Computed values

* Ba₂ZnAsBi (Cmc2₁): SG4 (remark: doubtful: it includes the strain energy of another functional's geometry) energy of formation -0.78 eV per atom
* Zn₆S₄SeTe (P3m1): r2SCAN energy of formation -0.84 eV per atom
* Al₅Mn₂Lu (I4/mmm): PBEsol energy of formation -0.33 eV per atom
* MoNb₃Se₂Te₆ (P3m1): revTPSS (remark: doubtful: it includes the strain energy of another functional's geometry) energy of formation -0.53 eV per atom
* RhCs₃F₆ (Fm3̄m): PET-MAD-S 1.6 (machine-learned potential) energy of formation -2.62 eV per atom
* Ag2Cr2TiSe6 (P-31m): rMS-RPBEl (remark: doubtful: it includes the strain energy of another functional's geometry) energy of formation -0.53 eV per atom
* ZrIr2Co (P4/mmm): PET-OMat-S (machine-learned potential) energy of formation -0.56 eV per atom
* Ni2Cu7Sn3 (Imm2): MACE-MPA-0 (machine-learned potential) energy of formation -0.03 eV per atom
* Co₄W (I4/m): SevenNet-l3i5 (machine-learned potential) energy of formation -0.08 eV per atom
* Pd₁₀VHf (C2/m): BEEF-vdW (remark: doubtful) energy of formation -0.39 eV per atom
* WNa₄O₅ (I4): revTPSS (remark: doubtful: it includes the strain energy of another functional's geometry) energy of formation -1.90 eV per atom
* ScSi2 (P6/mmm): PBEsol energy of formation -0.46 eV per atom
* PbFe₂Mn₄Si (P4̄m2): r2SCAN (remark: doubtful: it includes the strain energy of another functional's geometry) energy of formation 0.25 eV per atom
* NbTeSe (P3̄m1): rVV10 energy of formation -0.55 eV per atom
* fluorite americium(IV) oxide: PBEsol energy of formation -3.15 eV per atom [observed: formation enthalpy -932.2 kJ/mol (298 K)]
* CaGeSeO₆ (P312): HSE06 energy of formation -1.66 eV per atom
* YTiPd6 (Pmm2): HSE06 (remark: doubtful: it includes the strain energy of another functional's geometry) energy of formation -0.83 eV per atom
* Hg₂Cd₂SeTe₃ (Amm2): MACE-MPA-0 (machine-learned potential) energy of formation -0.35 eV per atom
* SrGe₂Br₆ (C2/m): r2SCAN+rVV10 energy of formation -1.34 eV per atom
* In2PAs (Pm): LDA (remark: doubtful: it includes the strain energy of another functional's geometry) energy of formation -0.20 eV per atom
* ordered Cd₀.₂₅Zn₀.₇₅Se (P4̄m2): r2SCAN energy of formation -0.82 eV per atom
* γ''-Ni₃Nb: r2SCAN (remark: doubtful: it includes the strain energy of another functional's geometry) energy of formation -0.28 eV per atom [observed: Ni3Nb (Pmmn): formation enthalpy -130 kJ/mol (give or take 0.049, by calorimetry)]
* AgAlSiO4 (I-4): LDA (remark: doubtful: it includes the strain energy of another functional's geometry) energy of formation -2.57 eV per atom
* InLuH₄F₂ (I4/mmm): PBEsol energy of formation -1.06 eV per atom
* Ti₇Ir (Fmmm): PBEsol energy of formation -0.15 eV per atom
* La₆GePb₂ (Amm2): mBEEF (remark: doubtful: it includes the strain energy of another functional's geometry) energy of formation -0.66 eV per atom
* ScAgSe₂ (Ama2): PBEsol energy of formation -0.89 eV per atom
* Sn₃CaSr₂O₉ (Pm): PBEsol energy of formation -2.32 eV per atom
* V2AgO6 (P-1): TM (remark: doubtful: it includes the strain energy of another functional's geometry) energy of formation -1.80 eV per atom
* Na2InBiBr6 (R3): PBEsol energy of formation -1.17 eV per atom
* PtTa (Pm3̄m): LDA energy of formation -0.28 eV per atom
* CaB₂O₃F₂ (P31m): HSE06 energy of formation -3.05 eV per atom